{"formula": "Zr3Si3N8", "sg": "P31c", "xc": "PET-OMAD-S (machine-learned potential)", "G_VRH [GPa]": 37.60, "E_Hill [GPa]": 104.3, "elastic stiffness constant C11 [GPa]": 207.6, "elastic stiffness constant C12 [GPa]": 141.1, "elastic stiffness constant C13 [GPa]": 104.3, "elastic stiffness constant C33 [GPa]": 272.7}
{"formula": "Fe3Ni", "sg": "Fm-3m", "case": "under 6 GPa pressure", "xc": "EAM (force field)", "atomic volume [Å³/atom]": 11.3}
{"formula": "Ca3ZnO4", "sg": "Pm-3m", "xc": "rigid-ion Morse (force field)", "bulk modulus B [GPa]": 125}
{"formula": "In2AlP3", "sg": "Imm2", "xc": "PBEsol", "atomic volume [Å³/atom]": 23.6}
{"formula": "WSnO4", "sg": "P4/mmm", "xc": "PBE", "remark": "without LO-TO splitting", "ω_max(Γ) [cm⁻¹]": 574, "experimental value": "WSnO4 (Pnna): highest zone-centre phonon 778 cm⁻¹ (powder, micro-Raman spectroscopy)"}
{"formula": "ordered Ga0.5Al0.5N", "sg": "P3m1", "case": "P3m1 ordering, 33% unlike pairs", "xc": "LDA", "remark": "doubtful: it includes the strain energy of another functional's geometry", "heat of formation [eV atom⁻¹]": -1.44}
{"formula": "antifluorite Li2S", "sg": "Fm-3m", "case": "+2% biaxial strain in the (001) plane", "xc": "MS2", "ΔE vs. the undeformed cell [meV/atom]": 3.239, "average in-plane stress (σ_xx + σ_yy)/2 (tensile > 0) [GPa]": 1.949}
{"formula": "YIn2N3", "sg": "P-3m1", "xc": "PET-OMAD-S (machine-learned potential)", "elastic stiffness constant C44 [GPa]": 78.54, "Poisson's ratio (Voigt–Reuss–Hill average)": 0.270, "v_L (polycrystal) [km s⁻¹]": 6.043, "aggregate shear-wave velocity V_S [km s⁻¹]": 3.394, "Θ_D (elastic) [K]": 476.7}